Calculated properties

crystal	symmetry	case	experiment	theory	volume [Å3/atom]
SrGa2O4	P21	-	SrGa2O4 (P21/c): volume 14.42 Å³/atom (diffraction)	DFT-PBEsol	14.3
Li2Tl2STe3	C2	-	-	MACE-MPA-0 (machine-learned potential)	31.6
CrRh2	P63/mmc	+1% biaxial strain in the (11-20) plane	-	DFT-HSE06	13.0
Li2AuAs	P63/mmc	-	-	r²SCAN+SOC	16.8
Ga2TeS	P63mc	-	-	HSE06+D3	26.7
Co2AlGe2	P-3m1	-	-	DFT-HSE06	13.0
La3Sb2Te	P-3m1	-	-	TM	33.8
HfHgS2	R-3m	-	-	SCAN	27.4
Cd2Hg2S3Se	Pmm2	-	-	Stillinger-Weber (force field)	25.7
Sn3Si5GeC3	Cm	-	-	HSE03	18.2
Pt3S2Se4	Cm	-	-	rVV10	20.9
Ag3GeS4	I-42m	-	-	DFT-PBEsol	21.6